compound & symmetry & system & method & remark & result & observed \\
\hline
LaSF & P$\bar{6}$m2, No. 187 & (11$\bar{2}$0) slab, 12.3 Å thick film & PBEsol & - & calculated smallest direct gap 1.772 eV & bulk LaSF (tetragonal, PbFCl type, P4/nmm): optical gap 3.0 eV (diffuse reflectance) \\
Y$_{2}$CBr$_{2}$ & R$\bar{3}$m, No. 166 & nanosheet, 2-layer-thick film & r2SCAN+D3(BJ)-ATM & - & calculated smallest direct gap 1.228 eV & - \\
Ruddlesden-Popper TiSr$_{2}$O$_{4}$ & - & (100) slab, 9.7 Å thick film & HSE06 & - & calculated smallest direct gap 3.719 eV & - \\
ordered Mg$_{0.4}$Cd$_{0.6}$S$_{0.4}$Se$_{0.6}$ & Cm, No. 8 & (010) slab, 8.4 Å thick film & r²SCAN & - & calculated smallest direct gap 2.521 eV & - \\
Sn$_{3}$S$_{4}$Se$_{2}$ & R3, No. 146 & nanosheet, thickness 1 layer & evGW0@r2SCAN & - & calculated smallest direct gap 3.481 eV & - \\
RhPoBr & C2/m, No. 12 & nanosheet, 2-layer-thick film & HSE12 & - & calculated smallest direct gap 2.177 eV & - \\
PdBaO$_{3}$ & P6$_{3}$mc, No. 186 & - & HSE06 & - & calculated smallest direct gap 3.660 eV & - \\
avogadrite (KBF$_{4}$) & Pnma, No. 62 & (001) slab, 10.5 Å thick film & HSE06 & - & calculated smallest direct gap 9.570 eV & - \\
In$_{3}$PAs$_{2}$ & Imm2, No. 44 & (100) slab, 4.3 Å thick film & HSE06 & - & calculated smallest direct gap 2.384 eV & bulk In3PAs2 (alloy, F-43m): band gap 0.7 eV (0 K, transmission edge and photoluminescence) \\
InNbO3 & R-3 & sheet, 2 layers & GW (G0W0@r2SCAN) & - & calculated smallest direct gap 2.975 eV & - \\
Te$_{2}$O$_{3}$F$_{2}$ & P$\bar{1}$, No. 2 & nanosheet, 2-layer-thick film & LDA & - & calculated smallest direct gap 3.623 eV & - \\
Ta$_{2}$Sr$_{2}$O$_{7}$ & C2/m, No. 12 & - & HSE12s+SOC & - & calculated smallest direct gap 6.597 eV & Ta2Sr2O7 (Cmcm): band gap 4.6 eV (powder) \\
ordered In$_{0.5}$Ga$_{0.5}$P & R$\bar{3}$m, No. 166 & (11$\bar{2}$0) slab, 4.0 Å thick film & HSE06 & - & calculated smallest direct gap 1.388 eV & bulk In0.5Ga0.5P (alloy, F-43m): band gap 1.9 eV (295 K) \\
Bi$_{2}$CaS$_{4}$ & R$\bar{3}$m, No. 166 & - & HISS & - & calculated smallest direct gap 2.254 eV; hole conductivity effective mass (directional harmonic mean) 1.501 m_0 & - \\
α-IrLi$_{2}$O$_{3}$ & - & (010) slab, 12.6 Å thick film & HISS+SOC & - & calculated smallest direct gap 1.488 eV & bulk IrLi2O3 (C2/m): band gap 0.34 eV (optical conductivity onset) \\
In$_{2}$SrI$_{4}$ & C2/m, No. 12 & (100) slab, 12.2 Å thick film & LDA & - & calculated smallest direct gap 2.621 eV & - \\
SnZnKCs & Ama2, No. 40 & (010) slab, 12.3 Å thick film & HSE03+SOC & doubtful: the gap is so narrow that the bands may be crossed or inverted & calculated smallest direct gap 0.072 eV & - \\
MgTiN2 & R-3m & (10-10) surface, 3.5 Å film & HSE06 & - & calculated smallest direct gap 1.740 eV & - \\
CsInBr2 & C2/c & - & mTASK & - & calculated smallest direct gap 4.391 eV & - \\
CeSr$_{2}$O$_{4}$ & Pbam, No. 55 & - & sX-LDA & - & calculated smallest direct gap 4.805 eV & - \\
ordered Hf$_{0.5}$Zr$_{0.5}$SnS$_{4}$ & I$\bar{4}$m2, No. 119 & - & HSE12 & - & calculated smallest direct gap 2.448 eV & - \\
Cs2KI3 & - & (11-20) film, about 10 Å thick ({110} on the underlying cubic axes), with Rb for the outermost Cs & r²SCAN & - & calculated smallest direct gap 4.072 eV & - \\
HfSeTe & P21/m & - & HSE06+D3(BJ) & - & calculated smallest direct gap 0.579 eV & - \\
Ge2SeTe & Pmc21 & sheet, 2 layers & GW (G0W0@r2SCAN) & doubtful: the cells may differ in a second way, such as a distortion that only some of them made, so their differences needn't come from the stated change & calculated smallest direct gap 0.960 eV & - \\